DFT results

RhScTe (space group F-43m, No. 216) by DFT-HSE06 => calculated least direct gap 0.99 eV
SnMgK2S4 (space group P2/m, No. 10) by DFT-r2SCAN => calculated least direct gap 1.42 eV
PbGe4S5 (space group P3m1, No. 156) by DFT-HSE06 => calculated least direct gap 0.96 eV
TiCa2GeO6 (space group P21/m, No. 11) by DFT-HSE06 => calculated least direct gap 4.58 eV
As4Se5I2 (space group R-3m, No. 166) by DFT-HSE06 => calculated least direct gap 1.00 eV
thallium calcium chloride (space group Pnma, No. 62) by DFT-HSE06 => calculated least direct gap 5.42 eV, calculated band gap with spin-orbit coupling 5.04 eV
BaNa2K2Sb2 (space group R-3m, No. 166) by DFT-HSE06 => calculated least direct gap 1.50 eV
W2Tm3O3S4Cl3 (space group P3, No. 143) by DFT-HSE06 (remark: 4f levels left out) => calculated least direct gap 2.30 eV
BiAgSCl2 (space group Cmcm, No. 63) by r2SCAN+rVV10 => calculated least direct gap 1.31 eV
AgAuI2 (space group P-4m2) by DFT-HSE06 => calculated least direct gap 1.51 eV
lead metavanadate (space group C2/m, No. 12) by DFT-HSE06 => calculated least direct gap 2.79 eV [experiment: PbV2O6 (Pnma): band gap 2.6 eV]
PtCd2Te2Br4 (space group P-3m1, No. 164) by DFT-HSE06 => calculated least direct gap 1.28 eV